First-principles data

We ran DSH on BrCN (I4mm, No. 107) and found that its calculated band gap is 8.73 eV.
We ran evGW0@r2SCAN on C₄Hf₂SiZr (P3m1, No. 156) (P3m1 order with 30% unlike pairs) and found that its calculated band gap is 1.54 eV.
We ran SCAN on AgAl₃ (P6₃/mmc, No. 194) and found that its calculated band gap is 0.00 eV.
We ran LAK on AgAsBaO₄ (P-42c, No. 112) (on the lattice of BaAgPO4) and found that its calculated band gap is 2.23 eV.
When Be2ZnCd2SSe4 (P1) (Cm order with 42% unlike pairs) is calculated with TASK, the calculated band gap is 2.96 eV.
When stibnite antimony sulfide (-1.5% uniaxial strain along [001]) is calculated with rev-vdW-DF2, the calculated band gap is 1.14 eV. In experiments on unstrained Sb2S3 (stibnite, Pnma), the band gap is 1.72 eV.
When AlCuF₆ (P-3, No. 147) is calculated with HSE06 (remark: doubtful), the calculated band gap is 3.67 eV.
We ran r²SCAN on Al₄As₄InSb (R3m, No. 160) (+1% biaxial strain in the (0001) plane) and found that its calculated band gap is 0.98 eV.
When GaHg₂NaS₄ (Fmm2, No. 42) is calculated with HSE12s, the calculated band gap is 1.87 eV.
When PbBr2 (Pnma) (on the lattice of PbCl2) is calculated with evGW@r2SCAN, the calculated band gap is 4.27 eV.
We ran r²SCAN on SrRuO₃ (SRO) (Imma, No. 74) (+2% biaxial strain in the (010) plane, other dimensions held) and found that its calculated band gap is 0.00 eV. When unstrained SrRuO3 (phase not stated) is measured, the band gap is 0 eV (metallic, no gap).
When Sr2Au2TiSe5 (C2/m) is calculated with HSE06, the calculated band gap is 0.00 eV.
When F₃O₃Tl₃W (R3, No. 146) is calculated with r²SCAN (remark: doubtful: it relaxed to a cell whose proportions differ from the given one's by over 8%), the calculated band gap is 3.59 eV.
We ran v2-sregTM on Sc₂SeTe₂ (R-3m, No. 166) and found that its calculated band gap is 0.33 eV.
We ran HSE06+D3 on GaS (gallium(II) sulfide) (R-3m, No. 166) and found that its calculated band gap is 2.58 eV. In the lab, GaS (3-layer polytype, R-3m) shows a band gap of 2.55 eV (film, room-temperature photoluminescence).
When Ba₂BiCu₄Sn₃ (P-4m2, No. 115) (-2% biaxial strain in the (100) plane) is calculated with PBEsol, the calculated band gap is 0.00 eV.